First-principles data

TaOF3 (Cmcm) / HSE06 / calculated smallest direct gap: 4.85 eV
Si₂O₃Br₂ (P321) / HSE06 / calculated smallest direct gap: 6.23 eV
Ba₂YBSe₅ (P1̄) / HSE06 / calculated smallest direct gap: 2.72 eV
Os₂ZrSi (Fm3̄m), without spin polarization / r2SCAN+rVV10 / calculated smallest direct gap: 1.19 eV
BiAuO₂ (C2/c) / HSE06 / calculated smallest direct gap: 2.46 eV
WS2 (Pma2) / PBE / calculated smallest direct gap: 1.21 eV; vs measured: WS2 (phase not stated): smallest direct gap = 2.06 eV (77 K, A exciton transition energy, exciton binding not added)
K₂HgS₂ (I4/mmm) / HSE06 / calculated smallest direct gap: 3.13 eV
Be₂ThB₂O₇ (Pmn2₁) / HSE06 / calculated smallest direct gap: 6.52 eV / density ρ: 6.38 g cm⁻³
BaWO4 (Cmc21) / HSE06 / calculated smallest direct gap: 3.80 eV
RbLuO₂ (R3̄m) / PBE / calculated smallest direct gap: 3.35 eV
BaAg₂SiS₄ (I4̄2m) / HSE06 / calculated smallest direct gap: 2.59 eV; vs measured: smallest direct gap = 2.7 eV (powder, diffuse reflectance)
TaSBr (R3m) / HSE06 / calculated smallest direct gap: 1.28 eV
Y₂NiCrO₆ (P2₁/c) / r2SCAN+U / calculated smallest direct gap: 0.75 eV
Li₄HgAs₂ (C2/m) / r2SCAN / calculated smallest direct gap: 0.94 eV
KBaCoF6 (R-3m) / r2SCAN+U / calculated smallest direct gap: 3.60 eV
ordered LiMg₀.₇₅Cd₀.₂₅As (P4̄3m) / HSE06 / calculated smallest direct gap: 1.97 eV